Simulation summary

- orthorhombic AuCa4Ge3 [Pmm2]: r²SCAN interband ε2 at 0.5 eV 16, interband ε2 at 0.75 eV 13, interband ε2 at 1 eV 14, interband ε2 at 1.25 eV 14, interband ε2 at 1.5 eV 13, interband ε2 at 2 eV 13
- orthorhombic Ag5Y6Ge [Cmmm]: r²SCAN interband ε2 at 0.5 eV 86, interband ε2 at 0.75 eV 41, interband ε2 at 1 eV 24, interband ε2 at 1.25 eV 18, interband ε2 at 1.5 eV 15, interband ε2 at 2 eV 11
- tetragonal Os2HoSi2 [I4/mmm]: r²SCAN average Bader charge of Ho 1.73 e, average Bader charge of Os -1.56 e, average Bader charge of Si 0.70 e
- Ca2Rh3IrSn4 [P-4m2]: r²SCAN average Bader charge of Ca 1.46 e, average Bader charge of Rh -1.03 e, average Bader charge of Ir -1.14 e, average Bader charge of Sn 0.33 e
- monoclinic K2Co(CO3)2·4H2O [P21/c]: r²SCAN+U+rVV10 incompressibility 34 GPa
- tetragonal GaPdNb2 [P4/mmm]: r²SCAN ε′(633 nm) -8.8, imaginary permittivity ε″ at 633 nm 19
- Y4Ge7 [C2221]: r²SCAN Drude plasma frequency 2.47 eV, Fermi velocity vF (rms) 4.15 ×10⁵ m/s, λ × ρ0 36.3 ×10⁻¹⁶ Ω m², minimum plasma frequency 2.36 eV, highest plasma frequency ωp in any direction 2.62 eV, electrical resistivity times electron mean free path (ρ·λ) for transport along the best axis 32.8 ×10⁻¹⁶ Ω m²
- orthorhombic Zn6MgSc5 [Immm]: r²SCAN electric field gradient Vzz at Mg -0.43 ×10²¹ V/m², asymmetry parameter of the electric field gradient at Mg 0.16, magnitude of the Mg quadrupole coupling constant 2.07 MHz, highest nuclear quadrupole resonance frequency of magnesium 0.619 MHz
- trigonal KDySe2O8 [P-3]: r²SCAN volume per atom 16.9 A^3/atom [measured: KDySe2O8 (Pna21): volume 14.55 Å³/atom (diffraction)]
- monoclinic CoMnCe2Sb2O2 [Pm]: r²SCAN DOS at the Fermi level (SOC included) 0.65 per eV per atom
- monoclinic YAgC2O6 [C2/c]: r²SCAN shifted to the HSE06 gap refractive index extrapolated to infinite wavelength 1.74, high-frequency dielectric constant 3.04, n(589 nm) 1.76, Δn (long-wavelength limit) 0.107, birefringence at 589 nm 0.113, Abbe number (νd) 51
- monoclinic SrAg2Rb3F9 [C2/m]: r²SCAN electron effective mass at 13° from the normal to the bc plane 2.1 m₀, b-axis electron effective mass 6.9 m₀, conduction-band effective mass at 13° from the c axis 14 m₀
- hexagonal SnHf3N2 [P63/mmc]: r²SCAN reflectance at 450 nm 60 %, reflectance at 550 nm 62 %, reflectance at 633 nm 64 %, reflectance at 650 nm 65 %
- monoclinic Cr3KO8 [C2/m]: r²SCAN+U C44 20.5 GPa, C55 13.3 GPa, C66 26.5 GPa, C15 -8.4 GPa, C25 -4.7 GPa, C35 -3.0 GPa
- K4CdCl6 [R-3c]: r²SCAN+rVV10 slope of Eg versus pressure 84.3 meV/GPa, computed hydrostatic deformation potential of the gap (dE_g/dlnV) -1.81 eV, computed slope of the minimum direct gap vs. ln(V/V0) -1.96 eV, bulk modulus (K) 21.5 GPa
- monoclinic AuPdTlCl6 [Cm]: r²SCAN+SOC r2SCAN-calculated gap including spin-orbit effects 0.56 eV